Simulation summary

Formula  Space group  System  Theory  Remark  Result  experiment
NaC  #142  -  G0W0+BSE  -  electron–hole binding energy of the lowest direct excitonic state 1.542 eV; EX (lowest bright state) 5.418 eV; n(589 nm) with excitonic effects 1.625  -
CdHgZn4Se6  P3m1  -  Stillinger-Weber (force field)  -  elastic constant C44 21.68 GPa; Poisson's ratio (Voigt–Reuss–Hill average) 0.308; polycrystalline longitudinal sound velocity 4.051 km/s; polycrystalline transverse sound velocity 2.132 km/s; Debye temperature (elastic) 244.8 K  -
Cs2AgBiCl6 double perovskite  Fm-3m  -2.25% biaxial strain in the (001) plane  PBEsol  -  theoretical energy band gap 1.4 eV  unstrained Cs2AgBiCl6 (double perovskite, Fm-3m): band gap = 2.77 eV
LaAsO4  I41/a  on the lattice of LaSbO4  r²SCAN  doubtful  hole effective mass mh* harmonically averaged over directions 2.879 m0  -
C₂₆H₁₀N₄Te₄  #2  -  HSE06+D3(BJ)  -  theoretical energy band gap 0.4 eV  -
Ga₅P₃As₂  #5  under biaxial strain of -3% in the (010) plane, other dimensions fixed  HSE06@PBE  -  theoretical energy band gap 1.9 eV  unstrained GaAs0.4P0.6 (alloy, F-43m): band gap = 2.1 eV (300 K)
MnFeCo₂Ni  #42  biaxial ε∥ = -2.4%, (001) plane  PBEsol  -  net magnetization 1.4 Bohr magnetons per atom  -
Ag₂TiCl₆  #148  -  RS-DDH  -  theoretical minimum vertical band gap 3.010 eV  -
C4O2Se4  P21/c  +0.75% biaxial strain in the (010) plane  EV93  -  theoretical energy band gap 2.8 eV  -
B2 PdAl  -  -  PBEsol  -  mean density of states in a window of roughly ±0.2 eV centred on EF 0.317 states/eV per atom; Fermi velocity averaged over the Fermi surface 10.43 10⁵ m/s  -
AgCuCdSiS₄  #82  -  r²SCAN0  doubtful: the cell isn't fully relaxed  theoretical minimum vertical band gap 3.131 eV  -
MnCo₄Fe₄  #139  -  MACE-MPA-0 (machine-learned potential)  -  elastic constant C44 107.2 GPa; Poisson's ratio (Voigt–Reuss–Hill average) 0.319; polycrystalline longitudinal sound velocity 4.844 km/s; polycrystalline transverse sound velocity 2.496 km/s; Debye temperature (elastic) 369.1 K  -
C₁₈H₁₀Cl₂O₂S₂  #14  -  rVV10  -  theoretical energy band gap 1.1 eV  -
2H-BaNiO₃  -  -  WC  doubtful  hole effective mass mh* harmonically averaged over directions 2.115 m0  -
Sr₂RhCdN  #123  -2% [001] uniaxial strain  r²SCAN  -  average lateral strain 0.688 %  -
Cd₂AsN₃  #36  -  MACE-MPA-0 (machine-learned potential)  without LO-TO splitting  maximum zone-center phonon frequency (no LO-TO splitting) 682 cm^-1  -